r²SCAN run on PuPtPb (space group F-43m) finished: max. atomic moment = 4.79 μ_B, saturation magnetic polarisation J_s = 0.00 T, absolute DOS spin polarization at E_F = 0.0 %, energy by which FM order is favored over the best competing order = -65 meV per magnetic atom
r2SCAN+rVV10 with independent particles and HSE06's gap run on LuNaS2 (space group No. 166), gap: HSE06, wavelength: 450, thickness: 500 finished: IPA optical dielectric constant = 4.99
r²SCAN run on LiMgPtSb (space group No. 216) finished: volume = 17 Å³ per atom
GGA-PBE run on AlIr4Li2Ta (space group No. 123) finished: calculated density = 14.94 g/cm^3, formation energy with respect to competing phases = -21 meV/atom, cohesive energy (E_coh) = 6.13 eV/atom, DOS at the Fermi level = 0.32 per eV per atom
r2SCAN+D4 run on ClSbTe (space group No. 156) finished: calculated density = 5.00 g/cm^3, formation energy with respect to competing phases = 4 meV/atom
r2SCAN+U run on F11Mn6O (space group No. 38) finished: calculated density = 4.00 g/cm^3, formation energy with respect to competing phases = 28 meV/atom
r²SCAN run on Mn4Ni2P6Sr3 (space group No. 139) finished: E_form = -0.9 eV/atom
HSE06+D3 run on PdS6Ta2 (space group No. 12) finished: volume = 18 Å³ per atom [measured: volume = 19.25 Å³/atom (diffraction)]
r²SCAN run on Co3HPt (space group No. 221) finished: calculated E_gap = 0.0 eV
r2SCAN+U run on KMnF4 (space group Cmc21) finished: max. atomic moment = 3.23 μ_B, saturation magnetic polarisation J_s = 0.00 T, energy by which FM order is favored over the best competing order = -10 meV per magnetic atom [measured: KMnF4 (P21/c): ordered moment = 2.83 μB (for Mn, 1.5 K, neutron powder diffraction)]
r2SCAN+rVV10 run on CClLaN2 (space group No. 11) finished: calculated density = 4.49 g/cm^3, formation energy with respect to competing phases = -65 meV/atom, cohesive energy (E_coh) = 6.10 eV/atom
r2SCAN+rVV10 run on I8Na6V (space group No. 225) (remark: the magnetic order is undecided) finished: magnetization M = 0.0 μB per atom